{"formula": "GeSbI₂", "sg": "P3̄m1, no. 164", "xc": "DFT-HSE06", "calculated E_g (direct) [eV]": 0.90}
{"formula": "α-TiNBr", "sg": "Pmmn", "xc": "DFT-r2SCAN", "calculated E_g (direct) [eV]": 0.90}
{"formula": "Fe₂V₄O₁₃", "sg": "C2/m, no. 12", "xc": "r²SCAN+U", "calculated E_g (direct) [eV]": 1.88}
{"formula": "As₃OS₅I", "sg": "P1̄, no. 2", "xc": "r²SCAN+D4", "calculated E_g (direct) [eV]": 1.89}
{"formula": "PbLa₂Se₄", "sg": "I4̄2d, no. 122", "xc": "DFT-HSE06", "calculated E_g (direct) [eV]": 2.54, "experimental value": "PbLa2Se4 (I-43d): band gap 1.26 eV (p-type)"}
{"formula": "epsilon-VO(PO₄)", "sg": "Cc, no. 9", "xc": "DFT-HSE06", "calculated E_g (direct) [eV]": 3.34}
{"formula": "Li₂AlCrS₄", "sg": "R3̄m, no. 166", "xc": "DFT-PBE", "calculated E_g (direct) [eV]": 1.47}
{"formula": "KLiFeSe2", "sg": "I-4m2", "xc": "DFT-r2SCAN", "calculated E_g (direct) [eV]": 0.60}
{"formula": "tetragonal KNbO₃", "xc": "r²SCANh", "calculated E_g (direct) [eV]": 3.71, "ρ [g/cm³]": 4.64, "energy relative to competing phases [meV/atom]": -92, "experimental value": "KNbO3 (distorted perovskite, Amm2): density 4.62 g/cm³"}
{"formula": "VO(OH)", "sg": "Pmn2₁, no. 31", "xc": "DFT-HSE06", "calculated E_g (direct) [eV]": 2.50}
{"formula": "KAsSe₂", "sg": "Cc, no. 9", "xc": "DFT-HSE06", "calculated E_g (direct) [eV]": 2.61}
{"formula": "Cs₂Hg₆S₇", "sg": "P4₂nm, no. 102", "xc": "HSEsol", "calculated E_g (direct) [eV]": 1.17, "calculated band gap in the presence of spin-orbit coupling [eV]": 1.16, "ρ [g/cm³]": 6.66, "energy relative to competing phases [meV/atom]": 59, "experimental value": "band gap 1.63 eV (single crystal, direct, undoped), band gap 1.63 eV (tetragonal), density 6.789 g/cm³ (215 K, X-ray density)"}
{"formula": "NaAsTeO₆", "sg": "P312, no. 149", "xc": "r²SCAN+rVV10", "calculated E_g (direct) [eV]": 3.94}
{"formula": "Th(SO₄)(SeO₄)", "sg": "I4̄m2, no. 119", "xc": "DFT-HSE06", "calculated E_g (direct) [eV]": 5.92}
{"formula": "CdF2", "sg": "R-3m", "xc": "DFT-HSE06", "calculated E_g (direct) [eV]": 5.14, "experimental value": "CdF2 (Fm-3m): smallest direct gap 8.7 eV"}
{"formula": "KZnSb", "sg": "P6̄m2, no. 187", "xc": "DFT-HSE06", "calculated E_g (direct) [eV]": 1.24, "ρ [g/cm³]": 3.90, "energy relative to competing phases [meV/atom]": 13}
{"formula": "zinc-blende SrO", "sg": "F4̄3m, no. 216", "xc": "DFT-HSE06", "calculated E_g (direct) [eV]": 4.74, "experimental value": "SrO (phase not stated): smallest direct gap 5.79 eV (2 K, at X)"}
{"formula": "VP₂O₇", "sg": "P2₁, no. 4", "xc": "DFT-r2SCAN", "calculated E_g (direct) [eV]": 0.60}
{"formula": "Er₂Te₄O₁₁", "sg": "C2/c, no. 15", "xc": "DFT-r2SCAN", "remark": "4f levels left out", "calculated E_g (direct) [eV]": 3.91}
{"formula": "Cs₂Li₂CrSe₄", "sg": "Ibam, no. 72", "xc": "r²SCAN+rVV10", "calculated E_g (direct) [eV]": 0.92}
{"formula": "Ac₂MgTiO₆", "sg": "R3̄, no. 148", "xc": "DFT-HSE06", "calculated E_g (direct) [eV]": 5.01}
{"formula": "RbScS₂", "sg": "R3̄m, no. 166", "xc": "DFT-HSE06", "calculated E_g (direct) [eV]": 3.67, "ρ [g/cm³]": 3.32, "energy relative to competing phases [meV/atom]": -36}
{"formula": "K₄CuF₆", "sg": "I4/mmm, no. 139", "xc": "DFT-HSE06", "calculated E_g (direct) [eV]": 3.70, "ρ [g/cm³]": 2.86}
{"formula": "La₄Ti₃O₉S₃", "sg": "P4/nmm, no. 129", "xc": "r²SCANh", "calculated E_g (direct) [eV]": 1.72, "ρ [g/cm³]": 5.13, "energy relative to competing phases [meV/atom]": 50}
{"formula": "ZnSn₃S₄", "sg": "R3m, no. 160", "xc": "r²SCAN+rVV10", "calculated E_g (direct) [eV]": 1.80}
{"formula": "K₂AgBi", "sg": "Cmcm, no. 63", "xc": "r²SCAN+rVV10", "calculated E_g (direct) [eV]": 1.44}
{"formula": "LiMn4As3", "sg": "I-4m2", "xc": "DFT-r2SCAN", "calculated E_g (direct) [eV]": 0.57}
{"formula": "MgHgSiS₄", "sg": "I4̄, no. 82", "xc": "DFT-HSE06", "calculated E_g (direct) [eV]": 3.11}
{"formula": "Ta₃PoI₅", "sg": "P1̄, no. 2", "xc": "DFT-HSE06", "calculated E_g (direct) [eV]": 1.16}
{"formula": "Cu₃ScSe₃", "sg": "P3̄1m, no. 162", "xc": "DFT-HSE06", "calculated E_g (direct) [eV]": 1.80}
{"formula": "Ra₂BN₂H", "sg": "Cmcm, no. 63", "xc": "r²SCANh", "calculated E_g (direct) [eV]": 2.86, "ρ [g/cm³]": 6.46, "energy relative to competing phases [meV/atom]": 36}
{"formula": "Ba(AsF6)2", "sg": "P-4m2", "xc": "r²SCAN+rVV10", "calculated E_g (direct) [eV]": 6.50}